Q: What does r2SCAN+rVV10 give for MoVP₂F₂ [P6̄m2]?
A: The average DOS within approximately ±0.2 eV of the Fermi level is 0.711 states/eV per atom, the spin polarisation in the vicinity of the Fermi level is 46.62 % and the largest single-site spin moment (m_max) is 0.474 μB.

Q: What does HSE06@PBE give for CaPbPt3O8 [R3m]?
A: The theoretical band gap is 1.72 eV.

Task: estimate the DFT (PBE) result for γ-TiAl [P4/mmm].
Answer: lattice parameter along the a axis 2.822 Å, lattice constant c 4.076 Å, volumetric mass density 3.829 g/cm3 and mean nearest-neighbour distance 2.822 Å
When TiAl (tetragonal P4/mmm) is measured, a = 2.831, c = 4.067 Å (phase in multiphase Ta-doped Ti-Al alloy, XRD Rietveld refinement). When TiAl (γ, tetragonal, P4/mmm) is measured, the density is 3.84 g/cm³.

Q: What does PET-MAD-S 1.6 (machine-learned potential) give for Si₂CGe [P3m1] (under 2 GPa)?
A: The mean atomic volume is 14.9 A^3/atom.

Q: What does r2SCAN0 give for GaAlBN3 [P3m1]?
A: The theoretical band gap is 5.19 eV.

Task: estimate the SevenNet-l3i5 (machine-learned potential) result for Zr10Al3Sb3 [P-62m] (+1.2% biaxial strain in the (0001) plane).
Answer: ΔE vs. the undeformed cell 3.200 meV per atom and avg. in-plane stress (+ = tension) 1.915 GPa

Q: What does DFT (PBEsol) give for Li₂SnWO₆ [P4/m] (remark: without LO-TO splitting)?
A: The highest optical phonon frequency at Γ is 862 1/cm.

Task: estimate the r2SCAN meta-GGA result for PbTi₂NbO₆ [R32].
Answer: magnetization M 0.10 μB per atom

Task: estimate the PW91 result for CaCdAlSi₂ [P3m1] (remark: doubtful: it includes the strain energy of another functional's geometry).
Answer: ΔE_f -0.16 eV per atom

Q: What does PBE+D3(BJ) give for VNbS₂Se₂ [P3m1] (in the unit cell of MoNbS₂Se₂)?
A: The mean nearest-neighbour distance is 2.450 Å and the ⟨d_NN⟩ (V site, 6-fold coordination) is 2.434 Å.

Q: What does r2SCAN meta-GGA give for xenotime-type LaPO₄?
A: The theoretical band gap is 5.74 eV.
In the lab, LaPO4 (P21/c) shows an optical gap of 8.0 eV (host exciton creation energy near 10 K).

Q: What does DFT (PBE) give for MnFeNi [I4mm] ([001] axis strained uniaxially by +0.75%) (remark: not the ground state)?
A: The average DOS within approximately ±0.2 eV of the Fermi level is 1.377 states/eV per atom, the ⟨v_F⟩ is 2.261 10⁵ m/s, the spin polarisation in the vicinity of the Fermi level is 48.00 %, the largest single-site spin moment (m_max) is 2.252 μB, the ΔE vs. the undeformed cell is 0.401 meV per atom and the uniaxial normal stress (compression negative) is 1.639 GPa.

Task: estimate the CHGNet 0.3.0 (machine-learned potential) result for rutile GeO₂.
Answer: mean atomic volume 9.7 A^3/atom
In experiments on it, the volume is 9.26 Å³/atom (diffraction).

Q: What does SevenNet-0 (machine-learned potential) give for TaNbAs2P2 [Cm] (+3% uniaxial strain along [001])?
A: The ΔE vs. the undeformed cell is 4.834 meV per atom and the uniaxial normal stress (compression negative) is 3.181 GPa.

Q: What does MACE-MPA-0 (machine-learned potential) give for VMoN2 [P-6m2] (+1% biaxial strain in the (0001) plane)?
A: The mean atomic volume is 9.6 A^3/atom.

Task: estimate the r2SCAN meta-GGA result for CsPbBr3 [Pm-3m] (on the lattice of CsPbI3).
Answer: mean nearest-neighbour distance 3.437 Å and ⟨d_NN⟩ (Br site, 2-fold coordination) 3.174 Å